Computed values

MgOSc2Y (space group P4/mmm), neutral interstitial Sc (Sc(i)), 30-atom cell, chemical potentials of the pure elements
functional: HSE
remark: doubtful: it includes the strain energy of another functional's geometry
formation energy: 4.02 eV

BrCl2RbSr(100) surface (space group P4/mbm), film 7.6 angstroms in thickness
functional: MVS
ionization energy: 7.18 eV

Ga2AlP2Sb (space group Imm2)
functional: MVS
remark: doubtful
hole mass (harmonic mean over directions): 0.271 m_e

Sn7Ge5Si4 (space group P1), neutral Sn-on-Ge antisite (next to 1 Ge and 3 Sn), 32-atom cell, from the pure elements
functional: GGA-PBEsol
formation energy: 0.11 eV

C7NNb2Ti8 (space group P1), dopants close together
functional: GFN1-xTB (tight binding)
interaction energy of the pair (negative for attraction): 0.032 eV

Mg3N2 (space group R-3c)
functional: r²SCAN
computed smallest direct gap: 1.821 eV
measured: Mg3N2 (anti-bixbyite, Ia-3): band gap 2.8 eV

Al3As5B2 (space group Cm), neutral As-site vacancy (V(As)) (next to 1 B), simulation box of 30 atoms
functional: r2SCAN0
remark: doubtful: the run may have ended in a false, metastable or unconverged electronic or spin state
computed widest gap near the Fermi level: 0.290 eV
computed gap between filled and empty levels: 0.000 eV
largest spin moment on one atom: 0.185 μB

Pt2W(001) surface (space group Cmcm), film 4.5 angstroms in thickness
functional: HSE
remark: doubtful: it includes the strain energy of another functional's geometry
surface energy: 2.14 J/m²

Ca5Ge3 (space group I4/mcm), As atom occupying a Ge lattice site (As(Ge)) (9-fold site), 1 out of 12
functional: r2SCAN+SOC
density of states within about 0.4 eV of the Fermi level: 0.265 states/eV per atom

Ca3STe2(10-10) surface (space group P63/mmc), film 7.3 angstroms in thickness
functional: DFT-LDA
remark: doubtful: the cells may differ in a second way, such as a distortion that only some of them made, so their differences needn't come from the stated change
electron affinity: 3.67 eV

RuCu3Zn4 (space group P4/mmm)
functional: GGA-PBEsol
density of states within about 0.4 eV of the Fermi level: 0.378 states/eV per atom

CaRuGa2 (space group R-3m), Co substituting for Ru, 1 in 8
functional: r2SCAN+SOC
density of states within about 0.4 eV of the Fermi level: 0.457 states/eV per atom

AgAuSb(110) surface (space group F-43m), film 18.2 angstroms in thickness
functional: PET-MAD-S 1.6 (machine-learned potential)
surface energy: 0.49 J/m²

Nb2Mo3S7Se3, sheet
functional: DFT-LDA
remark: doubtful
ionization energy: 6.01 eV

Al2CuRu3(10-10) surface (space group P-3m1), film 14.5 angstroms in thickness
functional: BEEF-vdW
computed band gap: 0.00 eV

AlInP2 (space group Pmm2), neutral O interstitial defect (O(i)), simulation box of 24 atoms
functional: r²SCAN
largest shift of a host atom: 0.423 Å

AgPdSc2(110) surface (space group Fm-3m), film 9.4 angstroms in thickness
functional: GGA-PBEsol
density of states within about 0.2 eV of the Fermi level: 0.912 states/eV per atom

BaO6PtTe(11-20) surface (space group P312), film 5.3 angstroms in thickness
functional: optPBE-vdW
remark: doubtful: the cells may differ in a second way, such as a distortion that only some of them made, so their differences needn't come from the stated change
electron affinity: 5.91 eV

W2MoSe2Te4 (space group P-6m2), Nb substituting for Mo, 1 in 4
functional: rVV10
remark: doubtful
net spin moment of the cell: 0.100 μB
largest spin moment on one atom: 0.022 μB

InPd2Ti(10-10) surface (space group P63/mmc), film 11.4 angstroms in thickness
functional: r2SCAN+SOC
density of states within about 0.2 eV of the Fermi level: 0.658 states/eV per atom

La2W2O9 (space group P-1), Ti substituting for La (site 1 of 2), 1 in 4
functional: GGA-PBEsol
net spin moment of the cell: 1 μB
largest spin moment on one atom: 0.464 μB

HfScTe4 (space group P2/m)
functional: HSE12
computed band gap: 0.00 eV

Cd3SSeTe (space group Cc)
functional: DFT-LDA
electron effective mass: 0.05 electron masses

As4Ga7P2Sb (space group R3m), Pb atom occupying a Ga lattice site (Pb(Ga)) (site 3 of 7), 1 out of 21
functional: HISS
remark: doubtful
net spin moment of the cell: 1 μB

Hf6In2N (space group Fm-3m)
functional: r²SCAN
density of states within about 0.4 eV of the Fermi level: 0.757 states/eV per atom

Hf2S2SeTe (space group Pm), sheet, 2 layers
functional: r2SCAN+D3(BJ)
cleavage energy: 0.33 J/m²

Al2B2O7V (space group R32), W atom occupying a vanadium lattice site (W(V)), 1 out of 4
functional: MN15
remark: doubtful
computed widest gap near the Fermi level: 3.009 eV

CaHfO3(11-20) surface (space group R-3), film 11.0 angstroms in thickness
functional: r²SCAN
surface energy: 1.38 J/m²

Hf2N4Zr3(10-10) surface (space group P-3m1), film 11.1 angstroms in thickness
functional: GGA-PBEsol
work function: 3.68 eV

Ni2Ru4TiV (space group Cmmm)
functional: GGA-PBEsol
computed band gap: 0.00 eV

β′-Cu4Ti
functional: MACE-MPA-0 (machine-learned potential)
formation energy: -0.06 eV per atom
measured: Cu4Ti (Pnma): formation enthalpy -27.65 kJ/mol (calorimetry)

Cr5NbPdRu (space group Pmm2)
functional: RPA@r2SCAN
remark: doubtful: it includes the strain energy of another functional's geometry
energy of mixing from Cr6RuPd and Nb6RuPd in the Pm-3 structure: 19.66 meV/atom